FrCaI₃ (P6₃/mmc) was studied in HSE06, where its calculated band gap equals 4.56 eV.

Within r2SCAN, Cs2TlGaTe4 (I-42m) is found to have a magnetic moment of 0.00 μB per atom.

Li₃WO₃F₃ (Cm) was studied in r²SCAN+rVV10, where its density equals 4.80 g/cm³ and its cohesive energy equals 5.25 eV/atom.

Sr₂SiS₄ (Fd3̄m) was studied in r2SCAN, where its formation energy equals -1.55 eV per atom.

Within r2SCAN, BaAl₂ (P4/nmm) is found to have a magnetic moment of 0.00 μB per atom.

Within r²SCAN+U+V (U and V by linear response), KCrCl₃ (C2/c) (element: Cr) is found to have a largest moment of an atom by r2SCAN+U+V of 3.49 μB.

OsOF5 (Pnma) was studied in r²SCAN+rVV10, where its formation energy equals -1.78 eV per atom.

Na₂VO₂ (C2/m) was studied in r2SCAN, where its formation energy equals -1.84 eV per atom.

sodium antimony disulfide (NaSbS₂) (Pc) was studied in mBJ, where its calculated band gap in mBJ equals 1.13 eV. As measured, NaSbS2 (C2/c) has an optical gap of 1.73 eV (at room temperature, by diffuse reflectance, on a powder).

lead pyrosulfate (PbS₂O₇) (P1̄) was studied in HSE06, where its calculated least direct gap equals 6.17 eV.

Within PBE, Cs5GdS4 (P-42c) is found to have a density of 3.51 g/cm³, an energy above competing phases of 59 meV/atom and a cohesive energy of 3.25 eV/atom.

Be₂CrCl₆ (C2/m) was studied in r²SCAN+rVV10, where its formation energy equals -1.60 eV per atom.

Within PBE, AgAuF₈ (R3̄) is found to have a density of 5.43 g/cm³, an energy above competing phases of 66 meV/atom and a cohesive energy of 2.33 eV/atom.

Within r2SCAN, Mg2NI (Pna21) is found to have a formation energy of -0.92 eV per atom.

Within HSE06, CaZnO₂ (R3̄m) is found to have a calculated least direct gap of 4.74 eV.

Within r2SCAN, Li₂ReO₃ (C2/m) is found to have a volume of 8.6 Å³ per atom. When Li2ReO3 (R3c) is measured, the volume is 8.79 Å³/atom (diffraction).

HfSe₂S₃ (P2₁/m) was studied in r²SCAN+rVV10, where its calculated band gap equals 0.00 eV.

Within r²SCAN+U, Ca₂MnSF₄ (P6₃/mmc) is found to have a formation energy of -3.39 eV per atom.

auric oxide (Au₂O₃) (Fdd2) was studied in DD-r²SCANH with spin-orbit coupling, where its calculated band gap equals 2.31 eV.

UOCl₄ (I4/m) was studied in r²SCAN+rVV10, where its bulk modulus equals 21 GPa.

Within r2SCAN, hexagonal Mg₂Ni (P6₂22) (spin polarization neglected) is found to have a formation energy of -0.12 eV per atom. In experiments on Mg2Ni (P6222), the formation enthalpy is -51.9 kJ/mol.

Within PBEsol, La₂Rh₃IrSi₄ (Ibam) is found to have a formation energy of -1.10 eV per atom.

RbKPb₂S₃ (Cc) was studied in r²SCAN+rVV10, where its formation energy equals -0.95 eV per atom.

Within r2SCAN, europium(II) tetraborate (EuB₄O₇) (P1) (remark: the magnetic order is undecided) is found to have a largest atomic moment of 6.77 μB, a magnetisation of 0.75 T and a lead of parallel spins over the best other order of 0.0 meV per magnetic atom.